IrSeBr [F4̄3m] / r²SCAN+D4 / cell volume per atom: 24.4 Å³ per atom
Y₂Mn₃N₄ [P1̄] / r2SCAN / cell volume per atom: 13.0 Å³ per atom
SrB₂O₄ [C2] / r²SCAN+rVV10 / cell volume per atom: 12.0 Å³ per atom; vs experiment: SrB2O4 (Pbcn): volume 12.26 Å³/atom (293 K, diffraction)
YTa₂ [Fd3̄m] / PBE / cell volume per atom: 22.3 Å³ per atom
OsPS [P2₁/c] / PBE / cell volume per atom: 15.6 Å³ per atom
BaCaSn [P-62m] / r2SCAN / cell volume per atom: 38.3 Å³ per atom
La6Lu3Ir [P63/mmc] / r2SCAN / cell volume per atom: 33.4 Å³ per atom
K₂FeP₂O₇ [P4̄2₁m] / r²SCAN+U / cell volume per atom: 15.1 Å³ per atom